Calculated properties

At the GGA-PBE level, Pt2Ga3 (space group #164) shows an average volume per atom of 17.0 Å3/atom. Experimentally, Pt2Ga3 (P-3m1) has a volume of 15.95 Å³/atom (diffraction).
At the MACE-MPA-0 (machine-learned potential) level, FeS (space group #129) (under 2 GPa) (remark: doubtful: it relaxed to a cell whose proportions differ from the given one's by over 8%) shows an average volume per atom of 17.3 Å3/atom. As measured, FeS (P4/nmm) at ambient pressure has a volume of 17.03 Å³/atom (298 K, diffraction).
According to GGA-PBE, Er4Mn3Sn8 (space group #25) has an average volume per atom of 24.2 Å3/atom.
At the revPBE level, CaSnTi2O6 (space group #123) shows an average volume per atom of 12.2 Å3/atom.
According to GGA-PBE, Sn3Si5Ge8 (space group #8) (Cm ordering, 54% unlike pairs) has an average volume per atom of 24.7 Å3/atom.
According to PET-MAD-S 1.6 (machine-learned potential), HfZrTi2W8 (space group #156) has an average volume per atom of 17.7 Å3/atom.
At the r²SCAN level, Re2RuB2 (space group #127) shows an average volume per atom of 10.8 Å3/atom.
At the MACE-MPA-0+D3(BJ) (machine-learned potential) level, LiI (space group #225) (-1% isotropic strain within the (001) plane) shows an average volume per atom of 25.2 Å3/atom. Experiment gives unstrained LiI (Fm-3m) a volume of 27.00 Å³/atom (diffraction).
At the GGA-PBEsol level, TlInNP (space group #160) shows an average volume per atom of 20.9 Å3/atom.
At the PET-OMat-S (machine-learned potential) level, SiWO5 (space group #107) shows an average volume per atom of 15.3 Å3/atom.
According to PET-OMat-S (machine-learned potential), Zr3CN (space group #161) (+3.6% isotropic strain within the (0001) plane) has an average volume per atom of 15.7 Å3/atom.
According to MACE-MPA-0 (machine-learned potential), NbRu (space group #187) has an average volume per atom of 16.0 Å3/atom. Experiment gives NbRu (P4/mmm) a volume of 15.88 Å³/atom (diffraction).
According to GGA-PBEsol, NbMoCSi (space group R3m) has an average volume per atom of 13.3 Å3/atom.
According to GGA-PBE, RuV2NbO8 (space group #12) has an average volume per atom of 10.6 Å3/atom.
According to LDA, Sn2GeSi (space group #160) has an average volume per atom of 27.1 Å3/atom.
At the PET-OMat-S (machine-learned potential) level, TiIrSi2 (space group #47) shows an average volume per atom of 13.9 Å3/atom.
According to SevenNet-l3i5 (machine-learned potential), layered hexagonal ScN has an average volume per atom of 13.6 Å3/atom. Experimentally, ScN (Fm-3m) has a volume of 11.46 Å³/atom (diffraction).
At the AM05 level, cubic SrF2 (space group Fm-3m) (-1.2% biaxial strain in the (110) plane) shows an average volume per atom of 16.0 Å3/atom. In the lab, unstrained SrF2 (Fm-3m) shows a volume of 16.26 Å³/atom (diffraction).
According to GGA-PBE, PbSnSeTe (space group P3m1) has an average volume per atom of 43.0 Å3/atom.
According to MACE-MPA-0 (machine-learned potential), Ti4CrC5 (space group #166) has an average volume per atom of 9.7 Å3/atom.
At the MACE-MPA-0 (machine-learned potential) level, Na2Si2O5 (space group Ccc2) (-0.5% biaxial strain in the (001) plane) shows an average volume per atom of 14.1 Å3/atom. As measured, unstrained Na2Si2O5 (P21/c) has a volume of 13.09 Å³/atom (diffraction).
At the SevenNet-0+D3(BJ) (machine-learned potential) level, In2GaAlN4 (space group #82) (+3% isotropic strain within the (001) plane) shows an average volume per atom of 13.4 Å3/atom.
According to GGA-PBE, Ta2Nb3P5 (space group #166) has an average volume per atom of 16.3 Å3/atom.
According to GGA-PBE, TeO3 (space group #167) (remark: doubtful) has an average volume per atom of 12.2 Å3/atom. Experiment gives it a volume of 11.35 Å³/atom (diffraction).
At the PET-OMat-S (machine-learned potential) level, Ca2TiSiO6 (space group Fm-3m) (+2.4% uniaxial strain along [001]) shows an average volume per atom of 10.6 Å3/atom. In the lab, unstrained Ca2TiSiO6 (Fm-3m) shows a volume of 10.17 Å³/atom (diffraction).
According to SevenNet-l3i5 (machine-learned potential), Ga2S2Te (space group I41md) (+1.2% biaxial strain in the (001) plane) has an average volume per atom of 27.6 Å3/atom.
At the MACE-MPA-0 (machine-learned potential) level, Y2InGaO6 (space group #146) shows an average volume per atom of 13.3 Å3/atom.
At the SevenNet-l3i5 (machine-learned potential) level, simple cubic Sn shows an average volume per atom of 29.5 Å3/atom. When Sn (I41/amd) is measured, the volume is 27.05 Å³/atom (diffraction).
According to GGA-PBEsol, Hf2ZrTiSi4 (space group Pmm2) has an average volume per atom of 16.6 Å3/atom.
According to GGA-PBEsol, Sc4InN5 (space group #71) (+3% isotropic strain within the (001) plane) has an average volume per atom of 12.0 Å3/atom.
At the GGA-PBEsol level, HfN (space group P63/mmc) shows an average volume per atom of 11.8 Å3/atom. In experiments on HfN (Fm-3m), the volume is 11.53 Å³/atom (diffraction).
According to GGA-PBE, L12 Pt3In has an average volume per atom of 16.7 Å3/atom. When it is measured, the volume is 15.86 Å³/atom (diffraction).